r²SCAN predicts that VSbO₄ (space group Cc) has an ε∞ of 6.93. r²SCAN, from the optical spectrum predicts that BaRhInSn₂ (space group I4mm) has a Drude plasma frequency of 4.08 eV. r²SCAN gives MgIn₂Se₄ (space group I4̄) a crystal density of 4.68 g/cm^3, an E_compound − E_competing phases of 6 meV per atom and a cohesive energy of 3.30 eV/atom. GW (G0W0@r²SCAN) gives beta-PbF₂ (start: r²SCAN) a calculated energy band gap of 7.14 eV. In experiments on PbF2 (Fm-3m), the band gap is 5.0 eV (cubic). r²SCAN gives rhombohedral double perovskite Ba₂BiTaO₆ a large-polaron mass m_pol (electrons) of 0.793 m_0, an electron Fröhlich coupling constant α of 2.06, an electron Fröhlich polaron binding energy E_pol of 142.2 meV, a ⟨ħω_LO⟩ of 67 meV and a clamped-ion dielectric constant ε∞ for polaron modeling of 5.14. r²SCAN predicts that NaAlVO4F (space group C2/c) has a calculated energy band gap of 3.57 eV. r²SCAN+rVV10 predicts that LaCuSb₂ (space group Cmcm) has a calculated energy band gap of 0.00 eV. In experiments on LaCuSb2 (P4/nmm), the band gap is 0 eV (a metal, no gap). r²SCAN+rVV10 predicts that RaSrMg₂S₄ (space group Cm) has a magnetic moment per atom of 0.00 μB per atom. r²SCAN gives pseudowollastonite-type BaGeO3 (space group C2/c) an electron density-of-states effective mass of 0.46 m_0, an electron effective mass in the lightest direction of 0.46 m_0, an effective electron mass mn* in the direction of largest mass of 0.49 m_0, an interband spacing to the next-higher band at the electron band edge of 1.40 eV, a valence-band DOS effective mass of 13.33 m_0 and a hole effective mass in the lightest direction of 10.51 m_0. r²SCAN predicts that BaBeF₄ (space group Pnma) (remark: without LO-TO splitting) has a highest-frequency Γ mode without LO–TO splitting of 941 cm-1. HSE06 predicts that CsMoO₃(IO₃) (space group Pna2₁) has a calculated energy band gap of 3.80 eV. In experiments on it, the band gap is 3.1 eV (approximate). PBEsol gives LuScAs₂ (space group R3̄m) an electron-phonon resistivity at 300 K along the direction of highest conductivity of 15.05 uOhm cm, an electrical resistivity anisotropy ratio (max/min) of 1.02, an electron-phonon resistivity at 77 K in the Ziman approximation of 1.80 uOhm cm, a phonon-limited (1/ρ)(dρ/dT) at T = 300 K of 0.38 % per K, a τ_Drude(300 K) of 34.6 fs and a PBEsol plasma energy of 3.05 eV.